Calculated properties

Within PET-MAD-S 1.6 (machine-learned potential), orthorhombic TiPt4Al [Cmmm] is found to have a frequency of the lowest Γ-point optical mode (negative values denote imaginary frequencies) of 66.66 cm⁻¹.
Within GGA-PBEsol, triclinic Ga4Se3S5 [P1] (-1.2% isotropic strain within the (001) plane) is found to have a V/N of 22.3 Å³/atom.
Within r²SCAN, tetragonal LaScGa2 [P4/mmm] (uniaxial ε_[001] = +1%, ε⊥ = 0) is found to have a density of electronic states g(E) within roughly 0.2 eV on either side of the Fermi level of 0.561 states/eV per atom, a mean carrier speed at the Fermi energy of 4.106 10⁵ m/s, an E(ε) − E(0) of 0.758 meV atom⁻¹ and a uniaxial normal stress (compression negative) of 1.182 GPa.
Within r²SCAN, rhombohedral Ba3LaY3O9 [R3] is found to have a formation enthalpy of -3.42 eV atom⁻¹.
Within PET-OMat-S (machine-learned potential), tetragonal CaPtNiSi2 [I-4m2] is found to have a V/N of 16.5 Å³/atom.
orthorhombic Zr2NbVN4 [Pmm2] was studied in r²SCAN+rVV10, where its V/N equals 10.9 Å³/atom.
tetragonal ZrNb2Al2 [P4/mbm] was studied in GGA-PBEsol, where its bulk modulus B0 equals 146 GPa.
rhombohedral BSe [R-3m] (-0.8% isotropic strain within the (0001) plane) was studied in evGW0@r²SCAN (remark: doubtful: the cell may not be fully relaxed), where its theoretical bandgap energy equals 3.04 eV.
monoclinic In2AlGaN2Sb2 [Pm] was studied in HSE, where its density of electronic states g(E) within roughly 0.2 eV on either side of the Fermi level equals 0.132 states/eV per atom.
cubic Zr3InB [Pm-3m] was studied in GGA-PBEsol, where its V/N equals 19.7 Å³/atom.
cubic ZrSi7 [Fm-3m] was studied in r²SCAN (remark: doubtful), where its density of electronic states g(E) within roughly 0.2 eV on either side of the Fermi level equals 0.365 states/eV per atom.
tetragonal Ta2Pd3Ag [P4mm] was studied in DFT-LDA, where its theoretical bandgap energy equals 0.00 eV.
Within r²SCAN, kotulskite (PdTe) [P63/mmc] (+1% biaxial strain in the (0001) plane) is found to have a V/N of 22.0 Å³/atom. Measurements on unstrained PdTe (P63/mmc) find a volume of 21.17 Å³/atom (diffraction).
Within N12, Zn2Hg2SeS2Te [Pm] is found to have a highest Gamma-point phonon wavenumber of the calculated cell of 283.6 cm⁻¹.
Within MACE-MPA-0 (machine-learned potential), trigonal YZn2Ge2 [P-3m1] is found to have a Hill shear modulus of 22.61 GPa, a Young's modulus E in the Hill approximation of 61.29 GPa, a C11 of 128.9 GPa, a C12 of 39.98 GPa, a C13 of 43.82 GPa and a C33 of 122.8 GPa.
Within HSE, orthorhombic Ti4MgCd [Cmmm] is found to have a theoretical bandgap energy of 0.00 eV.
rhombohedral MgB2SiO6 [R-3] was studied in HSE, where its formation enthalpy equals -2.66 eV atom⁻¹.
Within r²SCAN, PbCl2-type CaF2 is found to have a V/N of 12.3 Å³/atom. Experiment gives CaF2 (Fm-3m) a volume of 13.58 Å³/atom (diffraction).
cubic MgTaZn2 [Fm-3m] was studied in MACE-MPA-0 (machine-learned potential), where its V/N equals 15.9 Å³/atom.
rhombohedral In3Ga2Bi5 [R3m] was studied in PET-OMAD-S (machine-learned potential), where its C44 equals 13.18 GPa, its Poisson's ratio (Voigt–Reuss–Hill average) equals 0.323, its polycrystalline longitudinal sound velocity equals 2.786 km/s, its isotropic aggregate VS equals 1.425 km/s and its Debye temperature ΘD from the average sound velocity equals 144.7 K.
Within r²SCAN, A15 Nb3Rh is found to have a V/N of 17.0 Å³/atom. Experiment gives it a volume of 16.73 Å³/atom (diffraction).
BSi2P [I-42d] (at 8 GPa) was studied in HSE, where its theoretical bandgap energy equals 0.82 eV.
rhombohedral Ca4SiGe [R-3m] was studied in DFT-LDA, where its frequency of the lowest Γ-point optical mode (negative values denote imaginary frequencies) equals 101.9 cm⁻¹.
Within GGA-PBEsol, hexagonal DyAg3Ga2 [P6/mmm] (constrained to the DyCu3Ga2 lattice) is found to have a mean nearest-neighbour distance of 2.574 Å and a mean bond length between the Ag site and its 8 nearest neighbours of 2.543 Å.
Within r²SCAN, Ac4AsPH4Br2 [C2/m] is found to have a mean P–neighbor distance (12 nearest neighbors) of 3.221 Å and a mean As–neighbor distance (12 nearest neighbors) of 3.232 Å.
Within rVV10, monoclinic Bi3SbSe6 [Pm] is found to have a bulk modulus B0 of 37 GPa.
Within r²SCAN+D3(BJ), tetragonal Sr2InO3Cl [P4/nmm] is found to have a V/N of 17.2 Å³/atom.
cubic MgTiRhGa [F-43m] was studied in GGA-PBEsol, where its directional harmonic mean hole mass ⟨1/mh*⟩⁻¹ equals 0.922 mₑ, its Hill shear modulus equals 53.02 GPa, its Young's modulus E in the Hill approximation equals 141.6 GPa, its C11 equals 168.3 GPa and its C12 equals 130.0 GPa.
hexagonal Cd2PbS3 [P6_3mc] was studied in r²SCAN, where its theoretical bandgap energy equals 1.79 eV.
Within r²SCAN, monoclinic Be2Ge2PAs3 [C2] is found to have a conduction-band effective mass of 0.32 mₑ.
MgZr2Rh [P4mm] (+0.5% uniaxial strain along [110]) was studied in GGA-PBEsol (remark: without LO-TO splitting), where its maximum zone-center phonon frequency (no LO-TO splitting) equals 284 cm⁻¹.
Within PET-OMAD-S (machine-learned potential), Pd9AlSn2 [P-3m1] is found to have a Hill shear modulus of 60.84 GPa, a Young's modulus E in the Hill approximation of 162.4 GPa, a highest Gamma-point phonon wavenumber of the calculated cell of 225.6 cm⁻¹, a ΔE_mix vs. Pm-3m Pd3Sn and Pm-3m Pd3Al of -0.877 meV atom⁻¹, a Poisson's ratio (Voigt–Reuss–Hill average) of 0.335 and a polycrystalline longitudinal sound velocity of 4.689 km/s.